When orthorhombic SrHfO3 (space group Pnma) is calculated with DFT-PBE, the calculated minimum vertical band gap is 4.316 eV. Experimentally, SrHfO3 (Pnma) has a band gap of 6.1 eV (film, spectroscopic ellipsometry).
We ran DFT-PBE on Hf2CSi (space group R-3m) and found that its lowest ω_opt(Γ) (< 0 if imaginary) is 112.8 cm^-1.
When Ga4Se3S (space group P3m1) (-2.4% biaxial strain parallel to (0001)) is calculated with PBE+D3(BJ), the lowest ω_opt(Γ) (< 0 if imaginary) is 20.21 cm^-1.
We ran CHGNet 0.3.0 (machine-learned potential) on hexagonal close-packed Tc and found that its lowest ω_opt(Γ) (< 0 if imaginary) is -33.98 cm^-1.
We ran EAM (force field) on MgAg2 (space group Cmcm) (pressure: 12 GPa) (remark: without LO-TO splitting) and found that its highest phonon wavenumber at q = 0 (without LO–TO splitting) is 373 cm^-1.
We ran DFT (LDA) on LuCu4Al8 (space group I4/mmm) (+1% biaxial strain parallel to (001), zero out-of-plane strain) and found that its calculated energy gap is 0.00 eV.
We ran DFT (r2SCAN) on ZrPtNi2Si4 (space group Pm) and found that its electronic density of states near the Fermi level (within about 0.2 eV) is 0.348 states/eV per atom.
We ran GFN1-xTB (tight binding) on 2H-SiGe and found that its cell volume per atom is 23.2 Å³ per atom.
We ran DFT-PBEsol on Ti3SiO8 (space group C2/m) and found that its crystallographic density Dx is 4.252 g cm⁻³, its average nearest-neighbour interatomic distance is 1.855 angstrom, its cell length a is 8.951 angstrom, its b-axis lattice constant is 5.792 angstrom, its c lattice constant is 4.515 angstrom and its lattice angle β of the conventional cell is 90.13 degrees.
When HfZr2N3 (space group Cm) (ε_[001] = +2.4%, uniaxial) is calculated with DFT (r2SCAN), the cell volume per atom is 12.0 Å³ per atom.
When a 2D form of W2MoS6 (uniaxial strain εxx = +2.4%, x ∥ shortest lattice vector) is calculated with HSE03, the calculated minimum vertical band gap is 2.146 eV.
We ran DFT-PBEsol on CdInGaSe4 (space group I-4) (-3% biaxial strain parallel to (110)) and found that its reciprocal of the direction-averaged inverse hole effective mass is 0.203 m_0, its energy relative to the unstrained structure is 12.08 meV atom⁻¹ and its average in-plane stress (tensile positive) is -2.480 GPa.
When Sr2TiN2I2 (space group I4/mmm) (at 10 GPa) is calculated with DFT-PBE, the cell volume per atom is 19.8 Å³ per atom.
We ran DFT-PBEsol on orthorhombic perovskite BaTiO3 (+2% biaxial strain parallel to (010), zero out-of-plane strain) and found that its calculated energy gap is 2.19 eV. Experimentally, unstrained BaTiO3 (P4mm) has a band gap of 3.1 eV (powder, diffuse reflectance).
We ran DFT-PBE on ZnSnO3 (space group R3c) and found that its energy relative to the Cm phase is -147.2 meV atom⁻¹.
When MgCd2S2Se (space group P3m1) is calculated with GW (G0W0@PBE), the calculated minimum vertical band gap is 2.320 eV.